Simulation summary

[DFT (r2SCAN)] Ta2B2Bi [Pmmn, no. 59]: magnetic moment per atom = 0.00 μB/atom
[r²SCAN, for its lowest face] W2Ta2SnZr12O36 [C2, no. 5]: γs = 0.43 J m⁻², ionization potential of the surface = 7.55 eV
[the study of doping limits (r²SCAN+rVV10, against HSE06's band edges)] OsTeSe [P2_13, no. 198]: p-type doping limit relative to the valence band maximum = -0.08 eV, CBM energy minus n-type Fermi-level pinning energy = -1.17 eV
[DFT (r2SCAN)] BeMn16Ca7As16 [Pm, no. 6]: calculated density = 4.69 g/cm³, E_compound − E_competing phases = 24 meV/atom, cohesive energy (E_coh) = 3.73 eV atom⁻¹
[DFT (r2SCAN)] platinum digermanide [Pa-3, no. 205]: computed energy band gap = 0.00 eV [measured: PtGe2 (Pnnm): band gap 0 eV (metallic, no gap)]
[r²SCAN+rVV10] MnBr3 [Fddd]: cell volume per atom = 26.9 A^3/atom
[r²SCAN+D4] hydridosilsesquioxane [R3m, no. 160]: cell volume per atom = 15.0 A^3/atom [measured: H2Si2O3 (R-3): volume 12.80 Å³/atom (29 K, diffraction)]
[DFT (r2SCAN)] Tb2CdS4 [Fd-3m], (111) surface: surface energy = 0.75 J m⁻²
[GW (G0W0 from r²SCAN)] WPN [P6_3mc, no. 186], start: r²SCAN: computed energy band gap = 1.46 eV
[hybrid DFT (HSE06)] PrScS3 [Pnma] (remark: 4f levels left out): computed energy band gap = 2.85 eV
[DFT (r2SCAN)] Re2BiO6 [C2/c, no. 15], (1 0 0) facet (remark: on (100), nearest to O): activation barrier Ea for dissociative adsorption of H2(g) calculated with the r2SCAN functional = 0.57 eV, Ea(H2* dissociation, r2SCAN) = 0.66 eV, energy of the H2 dissociation transition state with the r2SCAN functional = 0.57 eV
[DFT (r2SCAN)] YbCa2Sr2C3P2 [Pnma, no. 62]: bulk elastic modulus = 57 GPa